DFT results

Calculations on PbSb$_2$O$_6$ (No. 162) (at 7.5 GPa) with WC yield a calculated bandgap energy of 1.6 eV. In the lab, PbSb2O6 (P-31m) shows an optical gap of 3.54 eV (taking the edge as indirect, at an unstated temperature, by diffuse reflectance, on a powder).

With LDA, we obtain for SnFBr (P21/m) a harmonic mean of the directional hole effective masses of 0.484 m_0.

With revTPSS, we obtain for MgAu$_3$ (No. 139) an electronic density of states near the Fermi level (within about 0.2 eV) of 0.295 states/eV per atom and an average electron speed at the Fermi level of 11.63 10⁵ m/s.

Calculations on Cu$_{13}$Pd$_2$ (No. 2) (+3% (001) biaxial strain) with r2SCAN+SOC yield a calculated bandgap energy of 0.0 eV.

With rMS-RPBEl, we obtain for Ni$_5$Rh$_4$ (No. 139) an electronic density of states near the Fermi level (within about 0.2 eV) of 1.198 states/eV per atom, a spin polarisation in the vicinity of the Fermi level of -15.55 % and a largest local magnetic moment (spin contribution) of 0.810 Bohr magnetons.

Calculations on RuBaO$_4$ (No. 141) with r2SCANh yield a calculated lowest direct bandgap of 2.251 eV, a largest local magnetic moment (spin contribution) of 1.110 Bohr magnetons and an optical transition energy (median) of 7.534 eV.

Calculations on Ni$_4$HfS$_4$ (No. 121) with PBEsol yield a bulk modulus of 118 GPa.

Calculations on AlIrO$_4$ (No. 109) (at 10 GPa) with r2SCAN yield a change in cell volume of -3.517 %.

With optPBE-vdW, we obtain for Cu$_3$Cd$_4$ (No. 139) a volume per atom of 18 Å3/atom.

Calculations on Bi$_2$Zn$_2$Mg (No. 164) with PET-OMAD-S (machine-learned potential) (remark: without LO-TO splitting) yield a maximum zone-center phonon frequency (no LO-TO splitting) of 168 1/cm.

Calculations on h-RuZrP (No. 189) (-1% (11$\bar{2}$0) biaxial strain) with PBEsol yield a volume per atom of 15 Å3/atom.

Calculations on Cu$_3$Zn$_4$ (No. 139) with PET-OMat-S (machine-learned potential) yield a volume per atom of 13 Å3/atom.

With Stillinger-Weber (force field), we obtain for ZnHg$_5$S$_3$Se$_3$ (No. 156) a volume per atom of 26 Å3/atom.

With HSE06+D3, we obtain for SnAl$_2$CaO$_6$ (No. 164) a calculated density of 4.593 g/cm³, an average nearest-neighbour interatomic distance of 1.904 Å, a unit cell dimension a of 3.351 Å, a unit cell dimension c of 11.48 Å and an avg. NN distance at the Ca site (6 neighbors) of 2.313 Å.

With HSE06, we obtain for W$_2$N$_3$Br$_3$ (No. 6) (cell parameters taken from W$_2$N$_3$I$_3$) an electronic density of states near the Fermi level (within about 0.2 eV) of 0.289 states/eV per atom.

With r2SCAN+D3(BJ), we obtain for C$_6$H$_6$N$_4$O$_2$ (No. 2) (+2% biaxial strain parallel to (100), zero out-of-plane strain) an average nearest-neighbour interatomic distance of 1.151 Å, a minimum first-shell distance around N of 1.012 Å and a largest N–ligand distance in the first coordination shell of 1.339 Å.

With LDA, we obtain for VF$_3$ (No. 12) a volume per atom of 12 Å3/atom. In the lab, VF3 (R-3c) shows a volume of 12.95 Å³/atom (diffraction).

Calculations on CrNb$_4$B$_6$ (No. 65) with r2SCAN yield a calculated bandgap energy of 0.0 eV.

Calculations on Fe$_2$CuSi (No. 225) with PBEsol yield a largest local magnetic moment (spin contribution) of 1.182 Bohr magnetons.

With LDA, we obtain for Sn$_3$Pu (No. 221) (remark: not the ground state) an elastic Debye temperature θ$_D$ of 225.8 K.

Calculations on AuScHg (No. 63) with SG4 yield an electronic density of states near the Fermi level (within about 0.4 eV) of 0.525 states/eV per atom and an energy relative to the P$\bar{6}$2m phase of -32.02 meV/atom.

Calculations on MoNbS4 (Amm2) with HISS yield a calculated bandgap energy of 0.0 eV.

Calculations on ScAlBr6 (Fm-3m) with PBEsol yield a volume per atom of 33 Å3/atom.

With DD-RSH-CAM, we obtain for C14H12N2O4 (P-1) (+0.8% biaxial strain in the (001) plane) a calculated bandgap energy of 5.8 eV.

With HSEsol, we obtain for Sn$_4$CaSe$_5$ (No. 166) (+3.6% [0001]/[11$\bar{2}$0] shear strain) a calculated bandgap energy of 0.2 eV.

Calculations on Co$_4$FeZr (No. 216) (-3.6% biaxial strain parallel to (001), zero out-of-plane strain) with LDA yield a ΔE vs. the undeformed cell of 54.40 meV/atom and an average of the two in-plane principal stresses (tension taken as positive) of -22.10 GPa.

Calculations on FeLaKCl$_6$ (No. 149) with r2SCAN yield an E$_f$ of -2.0 eV per atom.

With PBEsol, we obtain for GaIn$_2$BP$_4$ (No. 39) a ΔE vs. Pmm2 order of -32.56 meV/atom.

Calculations on TcK$_2$FCl$_5$ (No. 107) with PBEsol (remark: without LO-TO splitting) yield a maximum zone-center phonon frequency (no LO-TO splitting) of 541 1/cm.

With PBEsol, we obtain for Cu$_3$Au (No. 139) (ε_[001] = +1.5%, uniaxial) a volume per atom of 13 Å3/atom. When unstrained Cu3Au (Pm-3m) is measured, the volume is 13.08 Å³/atom (diffraction).

With LAK, we obtain for Zr$_3$N$_4$ (No. 166) (remark: doubtful: it includes the strain energy of another functional's geometry) an energy relative to the I$\bar{4}$3d phase of -45.27 meV/atom.

With MN12-L, we obtain for Ti$_4$O$_5$ (No. 87) an electronic density of states near the Fermi level (within about 0.2 eV) of 0.410 states/eV per atom.